First-principles data

zincblende magnesium sulfide; r2SCAN-L; energy of formation -1.59 eV per atom [observed: MgS (Fm-3m): formation enthalpy = -82.2 kcal/mol (marked doubtful in source)]
trigonal cesium bismuth bromide; B3LYP; lattice constant a 8.357 Å; lattice constant c 10.272 Å [observed: a = 7.98, c = 9.87 Å (powder X-ray diffraction)]
RuO2 (Pa-3); vdW-DF-cx; isotropic shear modulus 157 GPa; isotropic Young's modulus 403 GPa; isotropic Poisson's ratio 0.281; elastic constant C11 493 GPa; elastic constant C12 214 GPa; elastic constant C13 214 GPa
cubic Laves phase Pt2Ho; DFT-HSE06; lattice constant a 7.605 Å [observed: a = 7.591 Å (diffraction)]
demicheleite-(I) (bismuth sulfoiodide), using the r2SCAN-rVV10 relaxed structure; HSE06 with spin-orbit coupling; computed band gap 1.67 eV [observed: optical gap = 1.64 eV (optical absorption)]
ferroelectric sodium nitrite; HSEsol, Reuss's bound, as under hydrostatic pressure; bulk modulus 27 GPa [observed: bulk modulus = 21.9 GPa (single crystal, diamond-anvil single-crystal XRD)]
tetragonal diplatinum silicide; revTPSS; energy of formation -0.69 eV per atom [observed: formation enthalpy = -213 kJ/mol, or -0.737 eV/atom (298 K)]
zinc phosphorus trisulfide (C2/m); DFT-PBEsol; lattice constant a 5.909 Å; lattice constant b 10.237 Å; lattice constant c 6.902 Å; cell angle β 106.36 degrees [observed: a = 5.958, b = 10.325, c = 6.765 Å (monoclinic layered, single crystal, single-crystal XRD, on the paper's own axes)]